Calculated properties

When Ba3CaTe2Se2 (space group Pm) is calculated with DFT-HSE06, the calculated band gap is 2.35 eV.
We ran DFT-r2SCAN on Sn3Ni2 (space group P-3m1, no. 164) and found that its density is 8.312 g/cm³, its mean distance to the nearest neighbour is 2.640 Å, its lattice constant a is 4.266 Å, its lattice constant c is 6.003 Å and its mean distance from the Sn site to its first shell of neighbours is 2.927 Å.
When MgO4 (space group P2/m, no. 10) is calculated with BEEF-vdW, the volume is 12.8 Å³ per atom.
When Sc4GeSe3 (space group Fmmm, no. 69) is calculated with DFT-r2SCAN, the volume is 20.6 Å³ per atom.
When barium zirconate (BaZrO3) (space group I4/mcm, no. 140) is calculated with DFT-PBEsol (remark: doubtful: two programs disagree under PBEsol), the elastic Debye temperature is 480.0 K. In the lab, BaZrO3 (Pm-3m) shows a Debye temperature of 544 K (from elastic constants, ultrasonic pulse echo).
When CdAuBaGe2 (space group I-4m2, no. 119) is calculated with TM, the formation energy is -0.47 eV per atom.
We ran vdW-DF-C09 on GaNiIrMg (space group F-43m, no. 216) and found that its volume is 13.6 Å³ per atom.
When Pd3Cu2AuPt2 (space group C2/m, no. 12) (uniaxial strain ε = +1.2% along [010]) is calculated with DFT-r2SCAN, the volume is 14.7 Å³ per atom.
When SnCu3CdMg (space group P63mc, no. 186) is calculated with DFT-HSE06, the volume is 16.6 Å³ per atom.
We ran DFT-PBEsol on Al4CuPtCaSr (space group P1, no. 1) and found that its calculated band gap is 0.00 eV.
We ran DFT-r2SCAN on InAlCdS2Te2 (space group C2, no. 5) and found that its hole mass (harmonic mean over directions) is 0.399 m_e.
When PdNbTa (space group P4/nmm, no. 129) (under biaxial strain of -4.5% in the (001) plane) is calculated with PET-OMat-S (machine-learned potential), the volume is 16.7 Å³ per atom.
We ran BEEF-vdW on SnAu2Lu (space group Fm-3m, no. 225) (remark: doubtful: it includes the strain energy of another functional's geometry) and found that its formation energy is -0.54 eV per atom.
We ran DFT-r2SCAN on BiSnIn (space group Pnma, no. 62) and found that its density of states within about 0.4 eV of the Fermi level is 0.510 states/eV per atom.
We ran DFT-HSE06 on CdSr4S5 (space group I4/mmm, no. 139) and found that its calculated smallest direct gap is 2.752 eV.
When Hf2W2C3 (space group C2/m, no. 12) is calculated with PET-OMat-S (machine-learned potential), the bulk modulus is 231 GPa.
When Bi10NbZrLa6 (space group P-31m, no. 162) is calculated with PET-OMAD-S (machine-learned potential), the formation energy is -0.74 eV per atom.
When alpha-Bi2SeO5 (space group Aem2, no. 39) (under biaxial strain of +3% in the (010) plane) is calculated with HSE06+D3(BJ), the calculated band gap is 4.25 eV.
We ran PET-MAD-S 1.6+D3(BJ) (machine-learned potential) on tin disulfide (SnS2) (space group Fd-3m, no. 227) and found that its volume is 23.1 Å³ per atom.
We ran rev-vdW-DF2 on ordered Hf0.5Ti0.5Br3 (space group P-31m, no. 162) and found that its volume is 29.0 Å³ per atom.
When ordered Sc0.25Al0.75N (space group P-43m, no. 215) is calculated with DFT-HSE06, the calculated smallest direct gap is 4.901 eV, the shear modulus (Hill average) is 88.93 GPa, the Young's modulus (Hill average) is 231.2 GPa, the elastic constant C11 is 260.9 GPa, the elastic constant C12 is 158.3 GPa and the elastic constant C44 is 128.5 GPa.
When Mg2BaP2 (space group I4/mmm, no. 139) is calculated with DFT (LDA), the mean electron effective mass is 0.28 electron masses.
When In2PdRh (space group Fm-3m, no. 225) is calculated with PET-OMat-S (machine-learned potential) (remark: without LO-TO splitting), the highest zone-center phonon frequency is 146 cm⁻¹.
We ran PBEsol+DMFT on YZr4Mn5 (space group P4/mmm) and found that its largest lasting moment of a d shell in the paramagnet is 1.853 μB, its largest instantaneous moment of a d shell is 2.575 μB and its mass enhancement of the quasiparticles is 2.499.